Simulation summary

r2SCAN predicts that Cu2CdSiS4 (Pmn21) (+1.5% uniaxial strain along [010]) has a calculated smallest valence-to-conduction band gap at the same k-point of 1.443 eV. In experiments on unstrained Cu2CdSiS4 (Pmn21), the band gap is 2.52 eV (powder, UV/Vis/NIR diffuse reflectance).

rMGGAC gives ZrAuGa (F-43m) (under uniaxial strain of +0.75% in the [001] direction) a calculated smallest valence-to-conduction band gap at the same k-point of 0.646 eV.

DD-r²SCANH predicts that Ca4PSbO (I4mm) has a calculated smallest valence-to-conduction band gap at the same k-point of 2.306 eV.

r2SCAN predicts that GeSi7 (P-4m2) (-4.5% uniaxial strain along [001], other dimensions held) has a calculated smallest valence-to-conduction band gap at the same k-point of 0.327 eV.